Computed values

cubic perovskite BaMoO3, +1% (110) biaxial strain by r²SCAN => volume 13.4 Å³/atom
tetragonal CsO2 (space group I4/mmm), -2.4% biaxial strain in the (001) plane by LDA (remark: without LO-TO splitting) => top optical phonon 1202 cm-1; vs measured: unstrained CsO2 (I4/mmm): highest zone-centre phonon 1137 cm⁻¹ (300 K, Raman)